Nb2C (space group Pnnm) by DFT-HSE06 (remark: doubtful: it includes the strain energy of another functional's geometry) → formation enthalpy -0.7 eV per atom [lab value: Nb2C (β, hexagonal): formation enthalpy -195.1 kJ/mol (298 K)]
Ba2ZrPbO6 (space group Fm-3m), under uniaxial strain of +1% in the [111] direction, other dimensions fixed by DFT-r2SCAN → mean nearest-neighbour (NN) spacing 2.279 Å, minimum first-shell distance around Ba 2.999 Å, maximum first-shell bond length around barium 3.021 Å
ordered AlP0.75As0.25 (space group P-4m2), under biaxial strain of +2% in the (001) plane by DFT-PBEsol → strain energy 6.088 meV atom⁻¹, mean biaxial stress (tension positive) 2.277 GPa
Ag8CuNi (space group Cmmm), under biaxial strain of -1.5% in the (001) plane by DFT-r2SCAN (remark: without LO-TO splitting) → ω_max(Γ) 206 1/cm
ZrAuCu2 (space group Pmm2) by DFT-PBEsol → bulk modulus K 149 GPa
Ti5Si (space group R32) by WC → formation enthalpy -0.3 eV per atom
CsKS (space group R-3m) by TASK (remark: doubtful) → harmonic average of the effective mass of holes over crystal directions 3.790 m0
NO2 (space group Im-3), P = 3 GPa by r2SCAN+D3(BJ) (remark: without LO-TO splitting) → ω_max(Γ) 1815 1/cm [lab value: NO2 (Im-3) at ambient pressure: highest zone-centre phonon 1724 cm⁻¹ (Raman)]
Y2ZnSb (space group Amm2) by DFT-r2SCAN → N(E) within ~0.2 eV of EF 0.654 states/eV per atom, mean Fermi velocity ⟨vF⟩ 3.511 10⁵ m/s, unscreened plasma energy averaged over polarisation directions 3.082 eV, bulk resistivity × MFP, directional mean 20.57 10⁻¹⁶ Ω m²
La2Ni3Si (space group P-6m2) by DFT-HSE06 → N(E) within ~0.2 eV of EF 0.484 states/eV per atom
CaAl2C2 (space group P-3m1) by DFT-PBEsol → bulk modulus K 130 GPa
TiMoP2 (space group P-3m1) by DFT (LDA) → N(E) within ~0.2 eV of EF 0.493 states/eV per atom, mean Fermi velocity ⟨vF⟩ 3.094 10⁵ m/s
HfTaNb2Ge2 (space group I4mm) by PET-MAD-S 1.6 (machine-learned potential) → formation enthalpy -0.5 eV per atom
Zr4CdAg (space group P4/mmm) by rMS-RPBEl → formation enthalpy -0.1 eV per atom
InGaSTe (space group P-3m1) by BEEF-vdW (remark: without LO-TO splitting) → ω_max(Γ) 256 1/cm
ZnSiO3 ilmenite, -2.25% uniaxial strain parallel to [1-100] by rigid-ion Morse (force field) (remark: without LO-TO splitting) → ω_max(Γ) 928 1/cm
wurtzite ZnO (space group P63mc) by DFT-r2SCAN → length of lattice vector a 3.235 Å, lattice constant c 5.211 Å, crystal density 5.721 g cm⁻³, mean nearest-neighbour (NN) spacing 1.970 Å, average nearest-neighbor distance around O (CN = 4) 1.972 Å [lab value: a = 3.249 Å, density 5.68 g/cm³ (hexagonal (6mm), single crystal)]
MgZn2O3 (space group Immm) by DFT-r2SCAN → formation enthalpy -2.1 eV per atom
CoPdNi4 (space group Cmmm), +1.5% biaxial strain in the (001) plane by DFT-HSE06 (remark: doubtful: it relaxed to a cell whose proportions differ from the given one's by over 8%) → net magnetic moment μ 1.0 μB/atom
CuI (space group F-43m), cell parameters taken from CuAt by HSEsol → calculated E_gap 2.4 eV [lab value: unstrained CuI (F-43m): band gap 2.95 eV]
LaYOs2Ge2Si4 (space group Amm2) by DFT-r2SCAN → V/N 18 Å³/atom
BaMgGa2Al (space group I-4m2) by DFT-HSE06 → calculated E_gap 0.0 eV
CsRbMg3SiAs4 (space group P2) by PBEsol+D3(BJ) (remark: doubtful: it includes the strain energy of another functional's geometry) → mixing energy relative to Rb2Mg3SiAs4 and Cs2Mg3SiAs4 in the C222 structure 1.186 meV atom⁻¹
ordered Sn0.125Ge0.125Si0.75 (space group Pm) by CHGNet 0.3.0 (machine-learned potential) → wavenumber of the lowest-lying optical phonon at the Brillouin zone centre (negative if imaginary) 36.55 1/cm
BaGa4Zn3 (space group P4/mmm) by PET-OMat-S (machine-learned potential) → wavenumber of the lowest-lying optical phonon at the Brillouin zone centre (negative if imaginary) 24.27 1/cm
Zn5S4Se (space group R3m) by DFT-r2SCAN → effective mass of electrons 0.18 m0
NiZnGa (space group Amm2) by PET-OMat-S (machine-learned potential) → V/N 15 Å³/atom
Pb4Se2STe (space group Cm), -1% uniaxial strain parallel to [001] by DFT-HSE06 (remark: without LO-TO splitting) → ω_max(Γ) 171 1/cm
Cs5AuCl4 (space group I4/mmm) by DFT-PBEsol → effective mass of electrons 0.43 m0
Y3Mg2In (space group P4/mmm) by DFT-PBEsol → formation enthalpy -0.3 eV per atom
CsVBr6 (space group C2/m) by PET-OMat-S (machine-learned potential) → bulk modulus K 5 GPa
TiN (space group Cmcm), cell parameters taken from MoN by r2SCAN+SOC → N(E) within ~0.4 eV of EF 0.595 states/eV per atom